First-principles data

formula	space group	method	average volume per atom [Å^3/atom]	experiment
AlB2-type ZrB₂	P6/mmm	r2SCAN	10.3	volume = 10.18 Å³/atom (diffraction)